First-principles data

Within DFT-r2SCAN, β-Li2SO4 (P21/c) is found to have an electronic permittivity by r2SCAN of 2.21.
Within DFT-r2SCAN, Ti4CN2 (Cmcm) is found to have a bulk modulus of 250 GPa.
Pt2Te3 (R-3m) was studied in the bands' velocities (r2SCAN, with PBEsol's spin-orbit correction), where its plasma energy in r2SCAN, with any correction for spin-orbit coupling equals 2.91 eV.
ordered MgSe0.75S0.25 (R3m) was studied in derived from AMSET without the carriers' screening of phonons (r2SCAN's bands fitted to HSE06's, with spin-orbit coupling), and from the phonons' Boltzmann equation (r2SCAN+rVV10), where its peak figure of merit with holes at 600 K for the lattice scaled from 300 K equals 0.0345.
The (0 0 1) surface of KTbTe4 (P4/nbm) was studied in DFT-r2SCAN (remark: may be polar), where its surface energy equals 0.55 J/m2.
CdAlSbTe (R3m) was studied in HSEsol, of the electrons alone, at long wavelengths, where its birefringence equals 0.038 and its refractive index equals 2.954.
Experiment gives LiFeO2 (disordered rock salt, Fm-3m) a bulk modulus of 152.8 GPa (300 K, synchrotron powder XRD). Within r2SCAN+U, γ-LiFeO2 (I41/amd) is found to have a bulk modulus of 140 GPa.
Within r2SCAN+rVV10, AlPO4 (I-4) is found to have a binding energy of the lowest exciton with the ions' screening of 0.9526 eV, a radius of the lowest exciton with the ions' screening of 2.4 Å, a share by which the ions weaken the binding of the lowest exciton, be it direct or indirect of 36 % and a phonon energy under which nine tenths of the ions' screening lies of 153 meV.
Within DFT-r2SCAN, phenakite-type Li2SeO4 is found to have a lattice thermal conductivity along a at 300 K by the Boltzmann equation in r2SCAN of 3.51 W/(m K), a lattice thermal conductivity along b at 300 K by the Boltzmann equation in r2SCAN of 3.51 W/(m K), a lattice thermal conductivity along c at 300 K by the Boltzmann equation in r2SCAN of 5.61 W/(m K), a free path beyond which half of the heat is carried at 300 K by the Boltzmann equation in r2SCAN of 45.8 nm, a mean lattice thermal conductivity with one isotope of each element at 300 K by the Boltzmann equation in r2SCAN of 4.24 W/(m K) and a share of the heat-carrying phonons' scattering that is by four-phonon collisions at 300 K by the Boltzmann equation in r2SCAN of 15.5 %.
Within DFT-HSE06, NaSi2N3 (Cmc21) is found to have a net magnetic moment of 0.00 μB/atom.
Within strained cells' levels (r2SCAN, without spin-orbit coupling), Nb2S9 (P-1) is found to have an electrons' deformation potential of 1.1 eV.
The (2 0 -3) surface of Ca3Ag4Al7 (C2/m) was studied in DFT-r2SCAN, where its surface energy equals 0.97 J/m2.
Within r2SCAN+rVV10, the (1 1 0) surface of Cs2SiSe4 (C2/m) is found to have a surface energy of 0.23 J/m2.
Sb2SeS2 (Cm) (no spin) was studied in HSE06+D3, where its formation energy equals -0.21 eV/atom.
V5Ge3 (I4/mcm) was studied in G0W0@r2SCAN, where its lifetime of electrons at 2 eV by G0W0 equals 4.3 fs, its inelastic mean free path of electrons at 2 eV by G0W0 equals 0.5 nm, its inelastic mean free path of electrons at 5 eV by G0W0 equals 0.3 nm, its lifetime of holes at 2 eV by G0W0 equals 4.5 fs and its inelastic mean free path of holes at 2 eV by G0W0 equals 0.69 nm.
Ca3AlGe3 (Imm2) was studied in DFT-r2SCAN, where its bulk modulus equals 52 GPa.